First-principles data

Pt2Na (space group #227), lattice parameters set to NaAg2 values / SevenNet-l3i5 (machine-learned potential) (remark: without LO-TO splitting) / ω_max(Γ): 125 cm-1
In3Al4P3As4 (space group R3m) / PET-OMat-S (machine-learned potential) (remark: without LO-TO splitting) / ω_max(Γ): 430 cm-1
La3Cs3Si2Cl4 (space group #9) / PET-OMat-S+D3(BJ) (machine-learned potential) (remark: without LO-TO splitting) / ω_max(Γ): 304 cm-1
Cu5Ni4Co (space group #187) / EAM (force field) (remark: without LO-TO splitting) / ω_max(Γ): 286 cm-1
TiHfPb2O6 (space group #107) / PBEsol (remark: without LO-TO splitting) / ω_max(Γ): 812 cm-1
K3Cl2Br (space group I4/mmm), +3% uniaxial strain along [110], other dimensions held / PBEsol (remark: without LO-TO splitting) / ω_max(Γ): 145 cm-1
Au (space group #166) / EAM (force field) (remark: without LO-TO splitting) / ω_max(Γ): 111 cm-1
B2 RuAl (space group Pm-3m), -2.4% biaxial strain in the (001) plane / MACE-MPA-0 (machine-learned potential) (remark: without LO-TO splitting) / ω_max(Γ): 318 cm-1
Au4Fe (space group #166) / EAM (force field) (remark: without LO-TO splitting) / ω_max(Γ): 203 cm-1
BCT-ZnO / PBEsol (remark: without LO-TO splitting) / ω_max(Γ): 572 cm-1; vs lab value: ZnO (P63mc): highest zone-centre phonon 551.7 cm⁻¹ (single crystal, 10 K, inelastic neutron scattering)
CuAuHf2Si4 (space group #115) / PET-MAD-S 1.6 (machine-learned potential) (remark: without LO-TO splitting) / ω_max(Γ): 338 cm-1
NiO (space group #131) / r2SCAN (remark: without LO-TO splitting) / ω_max(Γ): 705 cm-1; vs lab value: NiO (R-3m): highest zone-centre phonon 398.6 cm⁻¹ (295 K, infrared reflectivity)